DFT results

Q: What does PBEsol give for CaWO4 in I41/a?
A: The shear modulus (Hill average) is 32.36 GPa, the Young's modulus (Hill average) is 85.75 GPa, the elastic constant C11 is 144.2 GPa, the elastic constant C12 is 67.29 GPa, the elastic constant C13 is 46.66 GPa and the elastic constant C33 is 129.2 GPa.
When CaWO4 (I41/a) is measured, the shear modulus is 37.18 GPa (tetragonal, 295 K, Hill average of single-crystal elastic constants), the Young's modulus is 96 GPa, the C11 is 143 GPa (single crystal, 293 K), the C12 is 65.9 GPa (4.2 K, ultrasound velocities), the C13 is 56.17 GPa (300 K, ultrasound velocities) and the C33 is 128 GPa (single crystal, 293 K).

Task: estimate the LDA result for Zr2Br3Cl5 in P1, triclinic.
Answer: calculated band gap 2.96 eV

Q: What does PBE give for NiCu3 in Pmmm, orthorhombic?
A: The volume is 11.6 Å³ per atom.

Q: What does rev-vdW-DF2 give for a freestanding sheet of SnGeSb4Te8 in C2/m, monoclinic (2 layers)?
A: The mean distance to the nearest neighbour is 3.023 Å, the height between the outermost atoms is 24.80 Å and the mean spacing of the layers is 13.77 Å.

Task: estimate the LDA result for Al2TaNbO8 in Cm, monoclinic.
Answer: volume 11.5 Å³ per atom

Q: What does r2SCAN+rVV10 give for Sn4S6TeSe in R3m, rhombohedral (remark: doubtful: it includes the strain energy of another functional's geometry)?
A: The formation energy is -0.49 eV per atom.

Q: What does MACE-MPA-0 (machine-learned potential) give for the neutral nitrogen vacancy (VN) (site 3 of 6) in YScAlN3 in Pm, monoclinic (24-atom cell, from the pure elements)?
A: The formation energy is 2.95 eV.

Q: What does SevenNet-l3i5 (machine-learned potential) give for Hg2Zn2Se2TeS in R3m, rhombohedral (remark: doubtful: the cell and its end members may not have kept one structure)?
A: The energy of mixing from HgZnSeTe and HgZnSeS in the R3m structure is 14.34 meV/atom.

Q: What does RPBE+U give for Zn3Tl3AlGa2O12 in Cm, monoclinic?
A: The calculated band gap is 0.78 eV.

Task: estimate the PBEsol result for a substitutional cadmium impurity at the aluminum site (CdAl) (site 1 of 2) in Ga2Al2AsSb3 in R3m, rhombohedral (1 in 8).
Answer: lattice constant a 4.260 Å, lattice constant c 42.26 Å, mean distance from the doped site to its 4 nearest neighbours 2.730 Å and change in volume per atom 0.579 %

Task: estimate the LDA result for a freestanding sheet of VS2 in P-3m1, trigonal (1 layer).
Answer: work function 5.72 eV

Task: estimate the PBEsol result for SnSi3 in Fmm2.
Answer: formation energy 0.19 eV per atom

Q: What does r2SCAN give for beta-Si3N4(0001) in P6_3/m, hexagonal (7.3 Å film)?
A: The ionization energy is 6.01 eV.

Task: estimate the r2SCAN result for the (0001) surface of β-Sn3N4 in P63/m (6.9 Å film).
Answer: surface energy 1.54 J/m²

Task: estimate the PBE+D3(BJ) result for a freestanding sheet of Ta2SSe3 in R3m, rhombohedral (1 layer).
Answer: cleavage energy 0.57 J/m²

Q: What does PBE give for NbSn2 in Fddd, orthorhombic?
A: The density of states within about 0.4 eV of the Fermi level is 0.517 states/eV per atom.

Q: What does PET-MAD-S 1.6 (machine-learned potential) give for InAs?
A: The volume is 28.4 Å³ per atom.
Experimentally, it has a volume of 27.79 Å³/atom (diffraction).

Q: What does WC give for LuAu2In in Fm-3m, cubic?
A: The density of states within about 0.4 eV of the Fermi level is 0.374 states/eV per atom.

Task: estimate the PBEsol result for a neutral Ti vacancy (site 1 of 3) in Ti5C2N3 in C2/m (30-atom cell).
Answer: mean outward shift of the defect site's first shell of neighbours 0.074 Å and largest shift of a host atom 0.087 Å

Task: estimate the PET-OMat-S (machine-learned potential) result for the (100) surface of tetragonal BaNi2As2 in I4/mmm (4.1 Å film).
Answer: surface energy 0.54 J/m²

Task: estimate the LDA (VWN) result for a substitutional vanadium impurity at the titanium site (next to 3 C and 3 N) in Ti2HfCN2 in P3m1, trigonal (25% V).
Answer: density of states within about 0.4 eV of the Fermi level 0.399 states/eV per atom

Task: estimate the LAK result for the (100) surface of NaNO2 in Imm2 (8.9 Å film).
Answer: electron affinity 3.05 eV

Task: estimate the LDA result for Li3PS2Se2(100) in P-42_1m, tetragonal (12.3 Å film) (remark: doubtful: it includes the strain energy of another functional's geometry).
Answer: surface energy 0.37 J/m²

Q: What does r2SCAN give for BaSi2(11-20) in P6/mmm, hexagonal (12.3 Å film) (remark: doubtful: it includes the strain energy of another functional's geometry)?
A: The surface energy is 0.31 J/m².

Task: estimate the LDA result for the (100) surface of Ti2IrNiSi2 in Pmn21 (7.4 Å film) (remark: doubtful: it includes the strain energy of another functional's geometry).
Answer: surface energy 2.81 J/m²

Task: estimate the PET-MAD-S 1.6 (machine-learned potential) result for As substituting for Se (site 2 of 2) in TlGaTeSe in Ama2 (1 in 8).
Answer: substitution energy 1.53 eV

Q: What does WC give for P substituting for O (2-fold site) in K2Pb2Si2O7 in P-3 (1 in 14) (remark: doubtful)?
A: The net spin moment of the cell is 0.500 μB and the largest spin moment on one atom is 0.160 μB.

Q: What does rVV10 give for a neutral tungsten antisite on the tellurium site (WTe) (site 3 of 4) in WMo3Te8 in P-6m2, hexagonal (36-atom cell, from the pure elements)?
A: The formation energy is 4.35 eV.

Task: estimate the vdW-DF2 result for Hf2ZrTiO8 in I-42m, tetragonal.
Answer: calculated widest gap near the Fermi level 3.313 eV and calculated gap between filled and empty levels 3.313 eV

Task: estimate the LAK result for cuprite Cu2O(111) (9.8 Å film) (remark: doubtful: it includes the strain energy of another functional's geometry).
Answer: surface energy 0.81 J/m²

Task: estimate the revPBE+D3(BJ) result for Al5InAs5P in Cm, monoclinic (remark: doubtful: it includes the strain energy of another functional's geometry).
Answer: formation energy -0.34 eV per atom

Q: What does PBE+D3(BJ) give for a (001)-oriented film of Sr2AuC (about 10 Å thick)?
A: The density of states within about 0.2 eV of the Fermi level is 0.976 states/eV per atom.